Simulation summary

Task: estimate the TM result for monoclinic Hg₂Zn₂S₃Se (Cm, #8).
Answer: hole effective mass (harmonic mean over directions) 0.204 m_0

Q: What does r2SCAN meta-GGA give for a Cl_I center in orthorhombic CsH₂I (Pmmn, #59) (1 in 8)?
A: The lattice constant a is 5.414 angstrom, the lattice constant b is 5.602 angstrom, the lattice parameter c is 8.157 angstrom, the avg. dopant–NN distance (2 neighbors) is 2.656 angstrom and the relative change in volume per atom is -2.205 %.

Task: estimate the DFT-LDA result for tetragonal Mg₂ScCu (P4mm, #99).
Answer: electronic density of states near the Fermi level (within about 0.4 eV) 0.694 states/eV per atom

Task: estimate the r2SCAN meta-GGA result for the monoclinic ZrTaO₄(001) surface (P2₁/c, #14) (7.9 Å film).
Answer: workfunction 3.33 eV

Task: estimate the HSE06 hybrid DFT result for the trigonal UCu₂P₂(112̄0) surface (P3̄m1, #164) (3.8 Å film) (remark: doubtful).
Answer: calculated electronic band gap 0.70 eV

Q: What does DFT (PBEsol) give for a Sr_Ca center in rhombohedral Ca₂Pd₃Zn (R3̄m, #166) (1 in 8)?
A: The substitution energy E_sub is 0.32 eV.

Task: estimate the r2SCAN meta-GGA result for cubic NiTl₂OsO₆ (Fm3̄m, #225) (remark: not the ground state).
Answer: highest spin moment of any atom 1.739 μB

Q: What does MS-PBEl give for the tetragonal BaTiPt(100) surface (P4/nmm, #129) (11.3 Å film)?
A: The electronic density of states near the Fermi level (within about 0.2 eV) is 1.447 states/eV per atom.

Task: estimate the GW (G₀W₀@r²SCAN) result for monoclinic Ag₂HgGeTe₂S₂ (C2, #5).
Answer: calculated electronic band gap 1.02 eV

Q: What does GW (G₀W₀@HSE06) give for a P_N center in hexagonal Sr₃NBi (P6₃/mmc, #194) (1 in 6)?
A: The calculated largest energy gap near the Fermi level is 0.377 eV and the calculated energy of the lowest unoccupied state relative to the highest occupied state is 0.377 eV.
When Sr3NBi (Pm-3m) is measured, the optical gap is 0.89 eV (at an unstated temperature, by diffuse reflectance, on a powder).

Q: What does DD-r²SCANH give for a Ta_Mg center (4-fold site) in orthorhombic Mg₂SiO₄ (Cmc2₁, #36) (1 in 12) (remark: doubtful)?
A: The calculated largest energy gap near the Fermi level is 4.642 eV.
As measured, undoped Mg2SiO4 (Pnma) has an optical gap of 8.4 eV (optical absorption and reflectivity).

Task: estimate the DFT-LDA result for the cubic HfZrRuCo(110) surface (F4̄3m, #216) (9.0 Å film).
Answer: electronic density of states near the Fermi level (within about 0.2 eV) 0.646 states/eV per atom and highest spin moment of any atom 0.003 μB

Q: What does r²SCAN+D3(BJ) give for an As_S center (site 4 of 6) in trigonal ZrSn₃S₆Se₂ (P3m1, #156) (1 in 18)?
A: The lattice constant a is 3.722 angstrom, the lattice parameter c is 23.82 angstrom, the avg. dopant–NN distance (3 neighbors) is 2.658 angstrom and the relative change in volume per atom is 0.114 %.

Q: What does r2SCAN meta-GGA give for a neutral As vacancy (site 4 of 8) in GaAl3As4 (P3m1) (64-atom cell, from the pure elements)?
A: The E_form is 4.21 eV.

Task: estimate the r2SCAN meta-GGA result for hexagonal RbLiMoO₄ (P6₃, #173) (remark: doubtful).
Answer: hole effective mass (harmonic mean over directions) 5.269 m_0

Q: What does r2SCAN meta-GGA give for a Mo_Zr center (site 4 of 4) in tetragonal ZrTiN₂ (P4mm, #99) (12.5% Mo)?
A: The electronic density of states near the Fermi level (within about 0.4 eV) is 0.422 states/eV per atom.